First-principles data

A neutral gold vacancy (V(Au)) in monoclinic CuAuTe4 (#13) (Au-rich) was studied in r²SCAN+rVV10, where its formation energy E_f equals 1.25 eV. Within HSE06 with spin-orbit coupling where it matters, at 300 K, tetragonal BaCdPF (#129) is found to have a hole density-of-states effective mass (HSE06) of 1.61 m_0. Within HSE06, triclinic La8Ga7RhO24 (#2) is found to have a heat of formation of -2.74 eV/atom. rhombohedral FeSn(BO3)2 (#148) was studied in HSE06 (remark: the magnetic order is undecided), where its magnetic moment equals 0.00 μB per atom. Within r²SCAN, tetragonal Fe5Ni3 (#123) is found to have an atomic volume of 11.4 A^3/atom. trigonal Cr2UO6 (#162) was studied in r²SCAN+U, where its heat of formation equals -2.73 eV/atom. Within r²SCAN, triclinic AuSeO3 (#2) is found to have a heat of formation of -0.48 eV/atom. orthorhombic calcium thioaluminate (#70) was studied in HSE06, where its calculated energy band gap equals 4.58 eV. Measurements on it find a band gap of 4.63 eV (single crystal, 300 K, optical energy gap). Within an estimate of Ce³⁺'s light (r²SCAN+U ΔSCF and a learned potential's force constants, scaled to measurement), orthorhombic BaZn2O3 (#71) is found to have an estimated Ce³⁺ 5d→4f emission energy of 2.70 eV. Within r²SCAN, rhombohedral Bi2SeS2(0001) surface (#166) is found to have an ionization potential of 6.60 eV. Within r²SCAN, cubic LiRhGa2(331) surface (#225) is found to have an E_surf of 1.03 J/m2. A neutral tellurium vacancy (V(Te)) in rhombohedral Bi2MgTe4 (#166) (Te-rich) was studied in r²SCAN+rVV10, where its formation energy E_f equals 1.89 eV.